## InGeI3 [Pnma, No. 62]
hybrid DFT (HSE06) results
calculated minimum direct energy gap: 2.56 eV

## Nd2Te3 [Pnma]
HSEsol results
remark: 4f levels left out
calculated minimum direct energy gap: 0.26 eV
experiment: Nd2Te3 (Th3P4 type, I-43d): band gap 0.6 eV

## Cs7Te2O6I3 [P-3, No. 147]
hybrid DFT (HSE06) results
calculated minimum direct energy gap: 4.97 eV

## RbAuBr4 [P21/c]
hybrid DFT (HSE06) results
calculated minimum direct energy gap: 2.53 eV

## CoF3 (cobaltic fluoride) [I41/a, No. 88]
r2SCAN+U results
calculated minimum direct energy gap: 2.27 eV

## AlInS3 [R3m, No. 160]
hybrid DFT (HSE06) results
calculated minimum direct energy gap: 2.81 eV

## CsCuCl2 [Pa-3]
hybrid DFT (HSE06) results
calculated minimum direct energy gap: 4.94 eV

## In3Cu2BiTe4 [I-4m2, No. 119]
hybrid DFT (HSE06) results
calculated minimum direct energy gap: 0.31 eV
density ρ: 6.15 g/cm^3
energy above the lowest-energy combination of other phases: 15 meV/atom

## LaWN3 (lanthanum tungsten nitride) [Pna21, No. 33]
r2SCANh results
calculated minimum direct energy gap: 1.51 eV
calculated energy gap including spin-orbit interaction: 1.51 eV
density ρ: 9.39 g/cm^3
energy above the lowest-energy combination of other phases: 6 meV/atom
experiment: LaWN3 (R3c): smallest direct gap 2.2 eV (powder), band gap 1.2 eV (powder)

## LiBH4 (lithium tetrahydridoborate) [P63mc, No. 186]
hybrid DFT (HSE06) results
calculated minimum direct energy gap: 7.74 eV

## PdNa2S2 [Cmc21, No. 36]
hybrid DFT (HSE06) results
calculated minimum direct energy gap: 2.60 eV

## CdKAs [P-6m2, No. 187]
hybrid DFT (HSE06) results
calculated minimum direct energy gap: 0.45 eV

## ZrMgS2 [P63/mmc, No. 194], spin polarisation off
DFT (r2SCAN) results
calculated minimum direct energy gap: 0.53 eV

## VNaO2F2 [P21, No. 4]
hybrid DFT (HSE06) results
calculated minimum direct energy gap: 4.45 eV

## RbLiTe [P4/nmm]
hybrid DFT (HSE06) results
calculated minimum direct energy gap: 3.20 eV

## BiLi4KI2 [R3m, No. 160]
hybrid DFT (HSE06) results
calculated minimum direct energy gap: 1.61 eV